Computed values

Q: What does GW (G0W0 from r²SCAN) give for Cu2MgSnTe4 [I-42m]?
A: The theoretical E_gap is 0.92 eV.

Task: estimate the G0W0 from r²SCAN, plus r²SCAN's shift by spin-orbit coupling result for γ-Ag2WO4 [Fd-3m] (on the r2SCAN structure).
Answer: theoretical E_gap 3.76 eV
Measurements on it find a band gap of 3.21 eV (powder, diffuse reflectance).